DFT results

| Compound | Space group | System | observed | Theory | Remark | Computed smallest direct gap [eV] |
|---|---|---|---|---|---|---|
| SnAg2Br6 | Fm-3m | - | - | r2SCAN meta-GGA | - | 1.175 |
| AlGa5N6 | P3m1 | - | - | DFT (PBE) | - | 2.296 |
| Ti2SnPb3O9 | Pmm2 | - | - | HSE06 hybrid DFT | doubtful: the step to a band edge, which was taken from another method's bands, may not hold here | 3.480 |
| Ta2O5 | Pmmn | - | Ta2O5 (Amm2): band gap 4.0 eV (powder, diffuse reflectance) | DFT (PBE) | - | 2.933 |
| silica (SiO2) | I4_1/amd | - | SiO2 (P42/mnm): optical gap 8.75 eV (single crystal, 290 K, optical absorption threshold) | RPBE | - | 6.020 |
| ZnCdGe2O6 | R3 | - | - | HSE06@PBE | - | 3.757 |
| PbSnSSe | - | nanosheet | - | HSE06@PBE | - | 1.788 |
| TiSnS4 | P3m1 | same cell size and shape as SnGeS4 | - | DFT (PBE) | - | 0.565 |
| Zn6SSe5 | P3m1 | - | - | HSE06@PBE | - | 2.442 |
| wurtzite Si0.5Ge0.5 | - | - | - | GW (G₀W₀@PBE) | - | 0.905 |
| germanium diiodide (GeI2) | - | nanosheet, same cell size and shape as SnI2 | - | DFT (PBE) | - | 2.427 |
| ordered In0.25Ga0.75S | P3m1 | same cell size and shape as InGa3Se4 | - | DFT-LDA | - | 0.536 |
| AlGa2As3 | Imm2 | [010] axis strained uniaxially by -0.8% | - | PBE+D3 | - | 0.746 |
| In4N3Cl3 | Cm | - | - | HSE06@PBE | doubtful: the step to a band edge, which was taken from another method's bands, may not hold here | 0.571 |
| AlScIn2O6 | P-6m2 | - | - | AM05 | - | 2.326 |
| InAlGa2O6 | R3 | - | - | DFT (PBE) | - | 2.795 |
| ordered Ge0.5Si0.5O2 | I-4m2 | - | - | GW (G₀W₀@PBE) | - | 6.598 |
| hexagonal zinc selenide | - | - | band gap 2.8 eV (wurtzite) | PBE0@PBE | - | 3.210 |
| W2MoO9 | P4/mmm | at 8 GPa | - | r2SCAN meta-GGA | - | 0.974 |
| ordered In0.25Al0.75As | Cm | [001] axis strained uniaxially by +1% | - | HSE06 hybrid DFT | - | 2.014 |
| NaLiClBr | R3m | +3% equibiaxial strain in (0001) | - | GW (G₀W₀@PBE) | - | 7.024 |
| SnSiC2 | P63mc | - | - | GW (G₀W₀@PBE) | - | 2.836 |
| thallium gallium telluride (TlGaTe2) | - | nanosheet | - | r2SCAN meta-GGA | - | 0.995 |
| CuBiSeO | P4/nmm | - | - | AM05 | - | 0.263 |